{"compound": "MoTaV₂P₄", "space_group": "P-6m2", "method": "MACE-MPA-0 (machine-learned potential)", "shear modulus (Hill average) [GPa]": 128.3, "Young's modulus (Hill average) [GPa]": 320.2, "elastic constant C11 [GPa]": 339.6, "elastic constant C12 [GPa]": 126.5, "elastic constant C13 [GPa]": 147.4, "elastic constant C33 [GPa]": 392.3}
{"compound": "Mg₃PbS₂Se₂", "space_group": "Cmmm", "method": "PBEsol", "bulk modulus [GPa]": 66}
{"compound": "Ca₂AsCl", "space_group": "P3m1", "method": "PBE", "calculated smallest direct gap [eV]": 1.832}
{"compound": "In₂Sc₂YLaN₆", "space_group": "C2", "system": "at 2 GPa", "method": "PBEsol", "calculated band gap [eV]": 1.05}
{"compound": "Hf₅S₆Se₄", "space_group": "Cm", "method": "HSE06@PBE", "calculated band gap [eV]": 1.26, "measured": "HfS1.2Se0.8 (alloy, CdI2-type layered hexagonal, P-3m1): band gap 1.66 eV (300 K, optical absorption)"}
{"compound": "SiSn", "space_group": "P-6m2", "method": "MACE-MPA-0 (machine-learned potential)", "bulk modulus [GPa]": 57}
{"compound": "thortveitite-type indium digermanate", "space_group": "C2/m", "system": "+0.8% uniaxial strain along [100]", "method": "PET-OMat-S (machine-learned potential)", "energy relative to the unstrained cell [meV/atom]": 0.334, "uniaxial stress, positive in tension [GPa]": 0.994}
{"compound": "In₂Ga₂Sr", "space_group": "Imm2", "method": "PET-MAD-S 1.6 (machine-learned potential)", "energy of formation [eV/atom]": -0.42}
{"compound": "GaInScN₃", "space_group": "C2/m", "method": "PET-OMat-S (machine-learned potential)", "shear modulus (Hill average) [GPa]": 87.72, "Young's modulus (Hill average) [GPa]": 225.9, "highest zone-centre vibration of the computed cell [cm⁻¹]": 594.2, "energy relative to the Imm2 order [meV/atom]": -1.031}
{"compound": "AlGa₃Sb₄", "space_group": "P-4m2", "method": "r²SCAN", "bulk modulus [GPa]": 54}
{"compound": "strontium zinc niobate", "space_group": "P-3m1", "method": "MACE-MPA-0+D3(BJ) (machine-learned potential)", "volume [Å³/atom]": 13.2}
{"compound": "Co₅B₃O₉F", "space_group": "Cm", "method": "r²SCAN", "largest spin moment on one atom [μB]": 2.730}
{"compound": "MoHfCN", "space_group": "P3m1", "method": "PET-OMAD-S (machine-learned potential)", "shear modulus (Hill average) [GPa]": 150.2, "Young's modulus (Hill average) [GPa]": 384.4, "elastic constant C11 [GPa]": 502.6, "elastic constant C12 [GPa]": 192.7, "elastic constant C13 [GPa]": 168.1, "elastic constant C33 [GPa]": 549.0}
{"compound": "Al2AsSb", "space_group": "P3m1", "method": "SevenNet-0 (machine-learned potential)", "volume [Å³/atom]": 26.7}
{"compound": "Mo₂W", "space_group": "Fmmm", "system": "-2% uniaxial strain along [010]", "method": "PBE", "volume [Å³/atom]": 15.8}
{"compound": "orthorhombic tridymite (silicon(IV) oxide)", "space_group": "C222₁", "method": "r²SCAN", "remark": "without LO-TO splitting", "top optical phonon [cm-1]": 1259, "measured": "SiO2 (P42/mnm): highest zone-centre phonon 966.2 cm⁻¹ (Raman)"}
{"compound": "SnReS2Se2", "space_group": "P-6m2", "method": "PBE+D3(BJ)", "volume [Å³/atom]": 20.9}
{"compound": "GaAlSe3", "space_group": "C2/m", "method": "PET-MAD-S 1.6 (machine-learned potential)", "lowest optical phonon at the zone centre (negative if imaginary) [cm⁻¹]": -50.17}
{"compound": "PdPtFe₂", "space_group": "I4/mmm", "method": "PET-OMat-S (machine-learned potential)", "volume [Å³/atom]": 13.1}
{"compound": "Cr₂DyBP", "space_group": "Cmcm", "method": "PBE", "energy of formation [eV/atom]": -0.51}
{"compound": "TaPb₂LuO₆", "space_group": "R3", "method": "PBEsol", "remark": "without LO-TO splitting", "top optical phonon [cm-1]": 740}
{"compound": "lanthanum aluminium oxide", "space_group": "Imma", "method": "MACE-MPA-0+D3(BJ) (machine-learned potential)", "energy of formation [eV/atom]": -3.58, "measured": "LaAlO3 (perovskite, R-3c): formation enthalpy -1801.6 kJ/mol (298 K)"}
{"compound": "aluminium orthovanadate", "space_group": "P6₃mc", "method": "SevenNet-l3i5 (machine-learned potential)", "remark": "without LO-TO splitting", "top optical phonon [cm-1]": 1022}
{"compound": "Ti₂CaSrO₆", "space_group": "Imm2", "method": "r²SCAN", "calculated band gap [eV]": 2.56}
{"compound": "Ge₂As₂Te₅", "space_group": "P3m1", "system": "P3m1 order with 14% unlike pairs", "method": "rev-vdW-DF2", "volume [Å³/atom]": 27.7}
{"compound": "cobalt metal", "space_group": "Fm-3m", "system": "spins ferromagnetic", "method": "PW91", "net moment [μB/atom]": 1.66, "measured": "Co (fcc, Fm-3m): saturation moment per atom 1.74 μB (saturation magnetization)"}
{"compound": "2H-metallic silver", "system": "-0.5% uniaxial strain along [0001]", "method": "PBE", "lowest optical phonon at the zone centre (negative if imaginary) [cm⁻¹]": 67.55}
{"compound": "MnPd2Ni", "space_group": "Pmm2", "system": "+1.8% shear strain between [100] and [010]", "method": "PBEsol", "density of states within about 0.2 eV of the Fermi level [states/eV per atom]": 1.182, "mean Fermi velocity [10⁵ m/s]": 2.253, "largest spin moment on one atom [μB]": 3.505, "energy relative to the unstrained cell [meV/atom]": 1.370, "shear stress [GPa]": 1.860}
{"compound": "CsCrP2Se7", "space_group": "C2", "method": "PBEsol", "remark": "doubtful: it includes the strain energy of another functional's geometry", "energy of formation [eV/atom]": -0.36}
{"compound": "delafossite silver aluminium oxide", "space_group": "R-3m", "method": "PBEsol+D3", "shear modulus (Hill average) [GPa]": 46.40, "Young's modulus (Hill average) [GPa]": 127.7, "elastic constant C11 [GPa]": 314.0, "elastic constant C12 [GPa]": 79.88, "elastic constant C13 [GPa]": 67.34}
{"compound": "AuSn3", "space_group": "I4/mmm", "method": "r²SCAN", "density of states within about 0.2 eV of the Fermi level [states/eV per atom]": 0.448}
{"compound": "Zn₄Fe₂K₂O₇", "space_group": "P4₂/mnm", "method": "r²SCAN", "net moment [μB/atom]": 0.00}